Simulation summary

* rock-salt ZnS [Fm-3m], started as rocksalt: r2SCAN meta-GGA atomic volume 16.2 Å³/atom [experiment: ZnS (16-layer polytype, P63mc): volume = 19.78 Å³/atom (diffraction)]
* Mo2TiS6 [P-31m], on the lattice of Hf2TiS6: r2SCAN+rVV10 mean nearest-neighbour distance 2.473 angstrom, average distance from the Mo site to its 6 nearest neighbors 2.473 angstrom
* Cu₄Si [#87], -0.5% strain applied along the [110] axis: rVV10 average DOS within approximately ±0.2 eV of the Fermi level 0.257 states/eV per atom
* Ca₄Zn₂N₂BiSb [#123], under +1.5% shear between [001] and [110]: r2SCAN meta-GGA mean nearest-neighbour distance 2.456 angstrom, minimum first-shell distance around Bi 3.229 angstrom, distance from Bi to its farthest first-shell neighbor 3.557 angstrom